zinc-blende beryllium telluride | r2SCAN meta-GGA | volume 22.6 Å³ per atom
ordered Mg0.5Hg0.25Zn0.25Se (I-42m, tetragonal) | r²SCAN+rVV10 | volume 25.7 Å³ per atom
La0.25Y0.75NbO4 (C2/c), random alloy | r2SCAN meta-GGA | volume 12.7 Å³ per atom
Al3B28 (P1) | r2SCAN meta-GGA | volume 7.8 Å³ per atom
CoPt0.5Sn0.5F6 (R-3), random alloy | r²SCAN+U | volume 12.8 Å³ per atom
B6 Mg4 O13 (I-43m, cubic) | r2SCAN meta-GGA | volume 9.1 Å³ per atom
Mg6 O8 Ru1 (Fm-3m, cubic) | r2SCAN meta-GGA | volume 10.0 Å³ per atom
InxMo1−xN (x = 0.938) (P63mc, hexagonal), disordered solid solution | r2SCAN meta-GGA | volume 15.6 Å³ per atom
ordered CdI0.5Br1.5 (C2/m, monoclinic) | r²SCAN+rVV10 | volume 30.8 Å³ per atom
Ta1.5Zr1.5AlC2 (P63/mmc, hexagonal), disordered solid solution | r2SCAN meta-GGA | volume 14.5 Å³ per atom
MgSiP0.233As1.767 (I-42d), random alloy | r2SCAN meta-GGA | volume 23.1 Å³ per atom
Ca2 La1 Ru1 (Cmcm, orthorhombic) | r²SCAN+rVV10 | volume 31.1 Å³ per atom
Ca(VxAl1−x)2O4 (x = 0.625) (Pnma, orthorhombic), disordered solid solution | r²SCAN+U | volume 10.2 Å³ per atom
Ti3.75Sc1.25Ge4 (Pnma, orthorhombic), disordered solid solution | r2SCAN meta-GGA | volume 16.8 Å³ per atom
RbBi5Te8 (C2/m) | r²SCAN+rVV10 | volume 37.7 Å³ per atom
Zr2Se0.25S0.75 (Pnnm), random alloy | r2SCAN meta-GGA | volume 19.1 Å³ per atom
Rh1 Sc6 Te2 (P-62m, hexagonal) | r2SCAN meta-GGA | volume 22.0 Å³ per atom [measured: volume 22.00 Å³/atom (diffraction)]
YxGd1−xTiO3 (x = 0.25) (Pnma, orthorhombic), disordered solid solution | r²SCAN+U | volume 11.8 Å³ per atom
Ga4 O8 Ti1 (C2/m, monoclinic) | r2SCAN meta-GGA | volume 11.2 Å³ per atom
Ba4 N1 P1 (P2/m, monoclinic) | r²SCAN+rVV10 | volume 42.0 Å³ per atom
Ba5 Cr1 N5 (C2/m, monoclinic) | r²SCAN+rVV10 | volume 24.4 Å³ per atom
AgGaSeS (I212121) | r2SCAN meta-GGA | volume 23.1 Å³ per atom
Se1 Si2 (Cmcm, orthorhombic) | r²SCAN+rVV10 | volume 22.8 Å³ per atom
Ca3 Cl8 Mn1 (R-3m, rhombohedral) | r²SCAN+U+rVV10 | volume 26.3 Å³ per atom